Ba3Sr2Fe3O12 (space group P1) by r²SCAN+U -> volume 14 Å³/atom
2H-tungsten(IV) selenide (space group P6_3/mmc, No. 194) by r²SCAN+D4 -> volume 23 Å³/atom [measured: volume 20.15 Å³/atom (diffraction)]
orthorhombic rubidium lead trifluoride (RbPbF3) (space group Cmcm, No. 63) by r²SCAN+rVV10 -> volume 20 Å³/atom
hexagonal cobalt monoxide (CoO) (space group P6_3/mmc, No. 194) by HSE06+D3 -> volume 9 Å³/atom [measured: CoO (Fm-3m): volume 9.71 Å³/atom (diffraction)]
MoRhGe (space group P-62m) by r2SCAN -> volume 15 Å³/atom
V5SnB2 (space group I4/mcm) by r2SCAN -> volume 12 Å³/atom
melilite-type Ba2ZnGe2OS6 by r2SCAN -> volume 25 Å³/atom [measured: volume 24.96 Å³/atom (diffraction)]
MgIn2TiO6 (space group Pmmn) by r²SCAN+U -> volume 12 Å³/atom
cubic Rb2NaLuF6 (space group Fm-3m, No. 225) by r2SCAN -> volume 17 Å³/atom
monoclinic Na2TcO3 (space group C2/m, No. 12), ISPIN = 1 by r²SCAN+rVV10 -> volume 11 Å³/atom
rhombohedral Sc2SbAsO6 (space group R3, No. 146) by rev-vdW-DF2 -> volume 15 Å³/atom
tetragonal lead sulphide (PbS) (space group I4_1/a, No. 88) by PBE -> volume 46 Å³/atom [measured: PbS (Fm-3m): volume 26.15 Å³/atom (diffraction)]
orthorhombic NiB4 (space group Pnnm, No. 58) by r2SCAN -> volume 7 Å³/atom
ThTaN3 (space group Pm-3m) by r²SCAN+rVV10 -> volume 13 Å³/atom
tetragonal CsLi5S3 (space group P4/mmm, No. 123) by r2SCAN -> volume 19 Å³/atom
cubic Li3Bi (space group Fm-3m) by r2SCAN -> volume 19 Å³/atom
K4Li2Cd2S5 (space group I-4m2) by r²SCAN+rVV10 -> volume 24 Å³/atom
cubic U2CoOs (space group P2_13, No. 198) by r2SCAN -> volume 17 Å³/atom
monoclinic PbHfWO6 (space group Pc, No. 7) by HSE06 -> volume 13 Å³/atom
ilmenite sodium metaantimonate, ISPIN = 1 by r2SCAN -> volume 13 Å³/atom [measured: NaSbO3 (R-3): volume 12.92 Å³/atom (diffraction)]
Li2TlN (space group Fm-3m) by r2SCAN -> volume 14 Å³/atom
monoclinic ZrTiNb2S8 (space group C2/m, No. 12) by r2SCAN -> volume 21 Å³/atom
monoclinic Co2SbAs5 (space group C2/m, No. 12) by PBE -> volume 19 Å³/atom
LiMnS2 (space group Pnnm) by r²SCAN+rVV10 -> volume 16 Å³/atom
rhombohedral Li4ScRhSn2 (space group R3m, No. 160) by r2SCAN -> volume 17 Å³/atom
tetragonal FeV2O4 by r2SCAN -> volume 11 Å³/atom [measured: FeV2O4 (Fd-3m): volume 10.79 Å³/atom (diffraction)]
monoclinic La4Cr4O11 (space group Pm, No. 6) by r²SCAN+U -> volume 12 Å³/atom
Sr12Ni2Sn5 (space group P-6) by r2SCAN -> volume 36 Å³/atom
triclinic Li6Ge3IrO12 (space group P1, No. 1) by r2SCAN -> volume 9 Å³/atom
monoclinic Cs2Bi4S7 (space group C2/m, No. 12) by r2SCAN -> volume 30 Å³/atom
monoclinic BaTaO2F3 (space group P2_1, No. 4) by r²SCAN+rVV10 -> volume 14 Å³/atom
tetragonal CsMn4Sb3 (space group P4/mmm, No. 123) by r²SCAN+rVV10 -> volume 28 Å³/atom